Computed values

When nickel diphosphide (P21/c) is calculated with r2SCAN meta-GGA, the volume is 13.5 Å³ per atom. As measured, NiP2 (C2/c) has a volume of 14.59 Å³/atom (diffraction). We ran r2SCAN+rVV10 on Rb3As7 (P21) and found that its volume is 33.2 Å³ per atom. When Rb3As7 (P21/c) is measured, the volume is 33.38 Å³/atom (diffraction). When Cs3CoO5 (P-1) is calculated with r2SCAN+U, the volume is 22.3 Å³ per atom. We ran r2SCAN meta-GGA on 1:2 ordered perovskite barium magnesium tantalate (spin-unpolarized) and found that its volume is 13.7 Å³ per atom. Experiment gives Ba3MgTa2O9 (P-3m1) a volume of 13.65 Å³/atom (diffraction). When ilmenite-type manganese metagermanate is calculated with PBE+U, the volume is 10.9 Å³ per atom. Experiment gives MnGeO3 (Pbca) a volume of 12.20 Å³/atom (diffraction). We ran DFT (PBE) on CaMgIn (P-62m) and found that its volume is 27.8 Å³ per atom. We ran r2SCAN meta-GGA on GaNiMnMg (F-43m) and found that its volume is 14.0 Å³ per atom. When lithium iron silicate (P21) is calculated with HSE06 hybrid DFT, the volume is 10.5 Å³ per atom. Experimentally, Li2FeSiO4 (Pmn21) has a volume of 10.44 Å³/atom (diffraction). When GdCl3 (P63/m) is calculated with r2SCAN+rVV10, the volume is 23.9 Å³ per atom. Experimentally, it has a volume of 24.09 Å³/atom (diffraction). We ran r2SCAN+rVV10 on Au2BaF4 (P4/mmm) and found that its volume is 18.7 Å³ per atom. When Cu3YCa2Ge3 (P-62m) is calculated with DFT (PBE), the volume is 19.8 Å³ per atom. When LiCuMn2O10 (P1) is calculated with DFT (PBE), the volume is 20.8 Å³ per atom. When Li4H7N3 (P1) is calculated with HSE06 hybrid DFT, the volume is 8.5 Å³ per atom. We ran r2SCAN meta-GGA on Pd8Ho3Sb4 (Pm-3m) and found that its volume is 19.4 Å³ per atom. We ran r2SCAN+rVV10 on CoNaK2Cl6 (I4/m) and found that its volume is 23.4 Å³ per atom. When K3MnFeS4 (P1) is calculated with HSE06 hybrid DFT, the volume is 29.1 Å³ per atom. We ran r2SCAN meta-GGA on Zr2Ni9Ir (P-4m2) and found that its volume is 12.4 Å³ per atom. We ran r2SCAN+rVV10 on In4As2Se3 (P3m1) and found that its volume is 27.5 Å³ per atom. When Cs2PdBr4 (P4/mmm) is calculated with r2SCAN+rVV10, the volume is 40.7 Å³ per atom. We ran r2SCAN meta-GGA on CaSrF4 (P4/nmm) and found that its volume is 14.3 Å³ per atom. We ran r2SCAN+D4 on ScZr3Cl4 (C2/m) and found that its volume is 22.9 Å³ per atom. We ran r2SCAN+rVV10 on GaNaSeS (Cc) and found that its volume is 23.6 Å³ per atom. We ran r2SCAN+rVV10 on cesium hexachloropalladate(IV) (Fm-3m) and found that its volume is 28.8 Å³ per atom. When Pt2PaY (Pmc21) is calculated with r2SCAN meta-GGA, the volume is 22.0 Å³ per atom. We ran r2SCAN meta-GGA on iron disilicide (Cmcm) and found that its volume is 12.4 Å³ per atom. When FeSi2 (P4/mmm) is measured, the volume is 12.88 Å³/atom (diffraction). We ran r2SCAN+rVV10 on Li5NS (P63/mmc) and found that its volume is 11.2 Å³ per atom. We ran r2SCAN meta-GGA on potassium hexafluorophosphate (P63/m) and found that its volume is 13.9 Å³ per atom. Experimentally, KPF6 (Pa-3) has a volume of 14.32 Å³/atom (diffraction). We ran r2SCAN meta-GGA on Li2CoSi3 (P4332) and found that its volume is 13.1 Å³ per atom. We ran r2SCAN meta-GGA on elpasolite LuKRb2F6 (Fm-3m) and found that its volume is 19.7 Å³ per atom. When LaPtSn (P-62m) is calculated with r2SCAN meta-GGA, the volume is 23.9 Å³ per atom. Measurements on LaPtSn (Pnma) find a volume of 23.63 Å³/atom (diffraction). When NO2I (P21/m) is calculated with r2SCAN+D4, the volume is 21.1 Å³ per atom. When Sr3BaSiI4 (C2/m) is calculated with r2SCAN+rVV10, the volume is 41.7 Å³ per atom.